[optB88-vdW] MoSSe (space group #160), sheet, 2-layer: direction-averaged hole mass m_h (harmonic mean) = 0.800 mₑ
[PBEsol] Cu2HgSnSe4 (space group Pmn21): unit-cell edge length a = 8.195 Å, lattice parameter b = 7.017 Å, lattice parameter c = 6.710 Å
[HISS] TiCrAs (space group P-62m): calculated energy band gap = 0.00 eV
[BEEF-vdW] LaPt2Ga (space group #62), substitutional Al on the Pt site (5-fold site), site fraction 1/16: N(E) within ~0.4 eV of E_F = 0.556 states/eV per atom
[HISS] AlB2N2P (space group I-4m2), (100) surface, 8.9 Å film: calculated direct gap E_g,dir = 2.259 eV
[r2SCAN] Ga2SSeTe (space group #9), (010) slab, 13.7 Å slab: electron affinity χ = 4.40 eV
[PET-OMat-S (machine-learned potential)] wolframite indium tantalate (space group #13), substitutional Cu on the Ta site, site fraction 1/4: substitution energy E_sub = 11.90 eV
[rMS-RPBEl] TaRu6Ga5 (space group #65), (010) slab, 19.2 Å slab (remark: doubtful: it includes the strain energy of another functional's geometry): surface energy σ = 1.91 J/m2
[HSE06] HfZrN2 (space group #59) (remark: doubtful: it includes the strain energy of another functional's geometry): heat of formation = -1.78 eV per atom
[r2SCAN] MgIrCoAl (space group F-43m): N(E) within ~0.4 eV of E_F = 0.485 states/eV per atom
[PBEsol] MgCdZnSeS2 (space group #5): D_calc = 4.125 g/cm3, average distance from each atom to its closest neighbor = 2.424 Å, unit-cell edge length a = 5.688 Å, lattice parameter b = 17.17 Å, lattice parameter c = 5.690 Å, conventional-cell β = 90.13 degrees
[PBEsol] MnPtCuAl, (110) film, ca. 11 Å thick: N(E) within ~0.2 eV of E_F = 0.456 states/eV per atom, spin polarization near the Fermi level = -11.12 %, maximum local spin moment = 3.900 Bohr magnetons
[HSE06] L12 CrPt3 (space group #221), substitutional Nb on the Cr site, site fraction 1/8 (remark: doubtful: the run may have ended in a false, metastable or unconverged electronic or spin state): N(E) within ~0.4 eV of E_F = 0.725 states/eV per atom, spin polarization near the Fermi level = 28.70 %, total magnetization of the cell = 25.16 Bohr magnetons, maximum local spin moment = 3.693 Bohr magnetons
[HSE06] TlAsTe2 (space group #160), (11-20) slab, 6.2 Å slab: E_vac − E_VBM = 5.05 eV
[LDA] TiTa2NbC4 (space group P4mm), Sc substituting for Ta (site 1 of 2), 1 in 8 (remark: doubtful: it includes the strain energy of another functional's geometry): substitution energy E_sub = -0.53 eV
[r2SCAN] Pd2Sn (space group P-62m), (10-10) surface, 19.2 Å film: WF = 4.62 eV
[SevenNet-0 (machine-learned potential)] Li3SrNb4O12 (space group #204), substitutional S on the O site, site fraction 1/24: substitution energy E_sub = 3.46 eV
[HSE06] BaMgS2 (space group #59), (010) slab, 12.5 Å slab: calculated direct gap E_g,dir = 3.033 eV
[r2SCAN] V4MoPt5 (space group P4/mmm), Au substituting for Pt (site 2 of 3), 10% Au: unit-cell edge length a = 2.691 Å, lattice parameter c = 19.79 Å, average distance from the dopant site to its 12 nearest neighbors = 2.777 Å, change in cell volume per atom = 0.746 %
[MACE-MPA-0 (machine-learned potential)] UPb2TeO8 (space group P21/c): volume per atom = 15.6 A^3/atom; vs expt.: volume 14.77 Å³/atom (296 K, diffraction)
[HSE06] Ag4Zn2Ga5 (space group #12), (001) slab, 12.6 Å slab: WF = 4.32 eV
[LDA] MgPd5 (space group #155), substitutional Au on the Pd site (next to 2 Mg and 10 Pd), site fraction 1/20: N(E) within ~0.4 eV of E_F = 1.222 states/eV per atom
[optB86b-vdW] U2RhC2 (space group #139), (001) slab, 18.5 Å slab (remark: doubtful: it includes the strain energy of another functional's geometry): surface energy σ = 2.36 J/m2
[vdW-DF-cx] CrCo2Zn2 (space group I4/mmm), neutral H interstitial, 25-atom cell, from the pure elements (remark: doubtful: it includes the strain energy of another functional's geometry): ΔE_f = 0.06 eV